Y-Pd-Zn compound YPd2Zn9 (I41/amd); r²SCAN; volume: 16 Å³ per atom
tungsten chloride (WCl2) (Cmce); r²SCAN; volume: 27 Å³ per atom
orthorhombic PtGe; PBEsol; volume: 16 Å³ per atom [measured: volume 16.08 Å³/atom (diffraction)]
silver cadmium gallium sulfide (AgCd3GaS5) (P1); r2SCAN+rVV10; volume: 23 Å³ per atom
epsilon-Cu3Sb (Pmmn); PBEsol; volume: 14 Å³ per atom
allabogdanite (Fe2P); r²SCAN; volume: 11 Å³ per atom [measured: Fe2P (P-62m): volume 11.46 Å³/atom (diffraction)]
HfBe2 (P6/mmm); r2SCAN+rVV10; volume: 13 Å³ per atom
yttrium palladium germanide (Y3PdGe3) (C2/m); r²SCAN; volume: 21 Å³ per atom
calcium cadmium titanium fluoride (Ca3CdTi8F40) (Cm); PBE0; volume: 16 Å³ per atom
Ca16Ge15O48N (P-1); r2SCANh; volume: 10 Å³ per atom
MgZr4N5 (I4/m); PBEsol; volume: 12 Å³ per atom
magnesium iridium oxide (MgIrO4) (Cmmm); PBE0; volume: 11 Å³ per atom
AgCuHgGeS4 (I-4); r²SCAN; volume: 21 Å³ per atom
SnCdCu2Te3Se (Cm); r2SCAN+rVV10; volume: 28 Å³ per atom
Cu8SnSi3S12 (P1); B3LYP; volume: 19 Å³ per atom
In18Hf36CN18 (Cm), without spin polarization; r²SCAN; volume: 17 Å³ per atom